DFT results

| Compound | Symmetry | observed | Functional | Remark | Result |
|---|---|---|---|---|---|
| ScFeO3 | P4mm, No. 99 | - | r2SCAN+rVV10 | - | onset of strong absorption (10 per μm) 2.600 eV; reflectance at 589 nm 19.81 %; refractive index at 589 nm 2.604; extinction coefficient at 589 nm 0.023; refractive index at 193 nm 2.038; extinction coefficient at 193 nm 1.563 |
| Au5Sn | P2/m | Au5Sn (R32): volume = 17.88 Å³/atom (diffraction) | HSE12 | doubtful | volume 18 Å³ per atom |